formula & symmetry & system & theory & remark & result & measured \\
\hline
Os2NbGa & Fm-3m & (311) surface & r2SCAN & - & surface energy 3.02 J/m² & - \\
Sc5Ga2Sb2 & Cmce & (100) surface & r2SCAN & - & workfunction 4.47 eV & - \\
double perovskite Pr2NiMnO6 & - & - & r²SCAN+U & 4f levels left out & calculated E_g (direct) 2.38 eV & - \\
Cu2VO3(AsO4) & Cc & - & r²SCAN+U & - & ρ_calc 4.22 g/cm^3; E_compound − E_competing phases 3 meV/atom & - \\
MnPt5P & P4/mmm & - & r2SCAN & - & maximum local magnetic moment 4.20 μB; magnetisation μ_0M 0.52 T; abs((N_↑ − N_↓)/(N_↑ + N_↓)) at E_F 19 %; min(E_non-FM) − E_FM 8 meV per magnetic atom & ordered moment 3.051 μB (for Mn, 9 K, powder neutron diffraction), saturation moment per atom 0.6414 μB (layered tetragonal, single crystal, in a saturating field, 2 K, magnetisation) \\
YScSe3 & Pnma, #62 & (111) surface & r2SCAN & - & surface energy 0.71 J/m² & - \\
Au4SnO4 & P42/n, #86 & - & HSE06 & - & calculated E_g (direct) 1.13 eV & - \\
Y5CdTe4 & I4/m, #87 & - & r2SCAN & - & electrical resistivity of a square nanowire 8 nm wide at 300 K (r2SCAN) 86.6 micro-ohm cm & - \\
K2NaInF6 & Fm-3m & (100) surface & r2SCAN & perhaps lowered by a distortion & surface energy 0.54 J/m² & - \\
RhAg7 & Fm-3m & - & r²SCAN, with independent particles & - & 365 nm k value of the film 2.31; 365 nm refractive index (RI) of the film 1.23 & - \\
HfZr2N & P63/mmc, #194 & - & r2SCAN & - & magnetic moment 0.00 μB per atom & - \\
LaRh3B2 & P6/mmm, #191 & - & r2SCAN & - & compression modulus 210 GPa & - \\
scheelite-type BaMoO4 & I41/a, #88 & - & r²SCAN+U & - & static relative permittivity 9.5 & static permittivity 9.3 (ceramic, microwave frequency) \\
Al2O3 & C2/m & temperature: 300 & Boltzmann equation in PET-MAD, on a structure that the potential relaxed and DFT didn't & - & coherence (tunnelling) conductivity normalised to total κ_L at 300 K (BTE, MLIP force constants) 1.00 %; 4ph share of the total scattering rate of heat-carrying phonons at 300 K (phonon BTE with an ML potential) 3.0 %; cutoff MFP giving half of the total lattice thermal conductivity at 300 K by the BTE with a machine-learned force field 44.3 nm; lattice thermal conductivity along the a axis at 300 K from the Boltzmann transport equation with a machine learning interatomic potential 25.67 W/(m K); lattice thermal conductivity along the b axis at 300 K from the Boltzmann transport equation with a machine-learning potential 45.47 W/(m K); κ_L along c at 300 K (MLIP-BTE) 36.67 W/(m K) & Al2O3 (corundum, R-3c): thermal conductivity 0.3 W/(cm K) (in the basal plane, 298 K); Al2O3 (phase not stated): thermal conductivity 0.35 W/(cm K) (along c, 298 K) \\
CrGeO4 & I41md, #109 & temperature: 900 & Boltzmann equation in r²SCAN & without scattering by electrons or spins & average κ_L at 900 K (BTE, r2SCAN) 7.89 W/(m K); lattice thermal conductivity along the least conductive direction at 900 K (BTE, r2SCAN) 7.20 W/(m K); max-to-min anisotropy ratio of the phonon thermal conductivity at 900 K from r²SCAN BTE calculations 1.28 & - \\
ordered Ga0.5Al0.5Sb & R3m, #160 & - & a calculation of effective masses (r²SCAN on HSE06's structure, without spin-orbit coupling) & - & electron DOS mass 0.07 mₑ; hole density-of-states effective mass 1.04 mₑ; average hole effective mass 0.33 mₑ; smallest splitting between the lowest and next conduction bands near the conduction band minimum 1.08 eV; m*_e along the lightest axis 0.06 mₑ; electron effective mass in the heaviest direction 0.11 mₑ & - \\
Sc2SeS2 & Immm, #71 & - & HSE06 & - & calculated E_gap 2.06 eV & - \\
Sr3Rh4Si4 & I-43m & - & r2SCAN & - & magnetic moment 0.00 μB per atom & - \\
Zr2NbC2 & C2/m, #12 & - & anisotropic Eliashberg theory in r²SCAN & - & superconducting transition temperature from anisotropic Eliashberg theory in r2SCAN, including any correction for spin-orbit coupling 0.8 K & - \\
ScNi2In & Fm-3m, #225 & pair: In Sc & a learned potential & - & energy cost of the most favorable two-atom site exchange from a machine learning interatomic potential, in cells relaxed by that potential and not by DFT 1.32 eV; ΔE of the lowest-energy other atomic arrangement vs. the reference crystal by machine-learning force field (minimal cells, or any cell if clearly more stable than the reference, MLFF-relaxed and not DFT-relaxed) 44 meV/atom & - \\
KIO3 & R3c & - & r2SCAN & - & magnetic moment 0.00 μB per atom & - \\
Hf8ON2 & C2/m & - & r2SCAN & - & enthalpy of formation -1.28 eV/atom & - \\
ordered Mg0.25Zn0.75Te & I-42m, #121 & - & Boltzmann equation in r²SCAN & - & fractional contribution of intermode tunnelling to κ_ph at T = 300 K from the phonon Boltzmann equation in r2SCAN 0.85 %; max-to-min anisotropy ratio of the phonon thermal conductivity at 300 K from r²SCAN BTE calculations 1.06; lattice thermal conductivity along the least conductive direction at 300 K (BTE, r2SCAN) 12.04 W/(m K); average relative linewidth ⟨Γ/ω⟩ at 300 K from the r2SCAN phonon Boltzmann equation 0.99 %; average κ_L at 300 K (BTE, r2SCAN) 12.52 W/(m K); average lattice thermal conductivity at 300 K for a grain size of 20 nm (r2SCAN) 1.99 W/(m K) & - \\
Li4Al3Cr3Sb2O16 & Cm, #8 & - & r²SCAN+U & - & highest longitudinal piezoelectric charge constant 1.4 pC/N; maximum longitudinal piezoelectric constant e_33 0.30 C/m²; largest thin-film transverse piezoelectric coefficient e31,f 0.35 C/m²; hydrostatic piezoelectric coefficient d_h 0.7 pC/N; maximum shear piezoelectric coefficient 3.1 pC/N & - \\